When Fe3CoPt3Ni5 (space group Pmm2, no. 25) is calculated with DFT-PBEsol, the formation energy is -0.15 eV/atom. When Al4Te2SeS (space group P3m1, no. 156) is calculated with PBEsol+D3 (remark: doubtful: it includes the strain energy of another functional's geometry), the formation energy is -0.48 eV/atom. When Hf5CB4 (space group R-3m, no. 166) is calculated with DFT-PBE (remark: doubtful: it includes the strain energy of another functional's geometry), the formation energy is -0.53 eV/atom. When Hf5S9Se (space group P3m1, no. 156) is calculated with DFT-PBE (remark: doubtful: it includes the strain energy of another functional's geometry), the formation energy is -1.62 eV/atom. When chalcopyrite ZnGeAs2 (space group I-42d) is calculated with PBE+rVV10L, the formation energy is -0.13 eV/atom. Experimentally, ZnGeAs2 (I-42d) has a formation enthalpy of -73.2 kJ/mol. When GeBi2Te4 (space group I-4m2, no. 119) is calculated with PET-OMat-S (machine-learned potential), the formation energy is -0.05 eV/atom. Experiment gives GeBi2Te4 (alloy, R-3m) a formation enthalpy of -114 kJ/mol (quantitative DTA). We ran DFT-PBEsol on ZnLu2S4 (space group Fd-3m, no. 227) and found that its formation energy is -1.69 eV/atom. When In4Se3S (space group P3m1, no. 156) is calculated with PET-MAD-S 1.6+D3(BJ) (machine-learned potential), the formation energy is -0.69 eV/atom. We ran DFT-PBEsol on alpha-BeSO4 and found that its formation energy is -1.96 eV/atom. Experiment gives BeSO4 (I-4) a formation enthalpy of -288.05 kcal/mol (α, 298 K). When Zr2TiC3 (space group P-3m1, no. 164) is calculated with revPBE (remark: doubtful: it includes the strain energy of another functional's geometry), the formation energy is -0.86 eV/atom. We ran DFT-PBEsol on PbCaVO4 (space group I4mm, no. 107) and found that its formation energy is -2.29 eV/atom. We ran DFT (LDA) on Tl2NiPbTe4 (space group I-42m, no. 121) (remark: doubtful: it includes the strain energy of another functional's geometry) and found that its formation energy is -0.04 eV/atom. We ran SevenNet-0 (machine-learned potential) on CoAg4 (space group P-1, no. 2) and found that its formation energy is 0.28 eV/atom. When HfZr3S4O4 (space group Cmmm, no. 65) is calculated with DFT-PBE, the formation energy is -2.35 eV/atom. When CsCl-type NiBe is calculated with SevenNet-0 (machine-learned potential), the formation energy is -0.48 eV/atom. When Ti4ZnPbC2 (space group P-6m2, no. 187) is calculated with MS2 (remark: doubtful: it includes the strain energy of another functional's geometry), the formation energy is -0.59 eV/atom.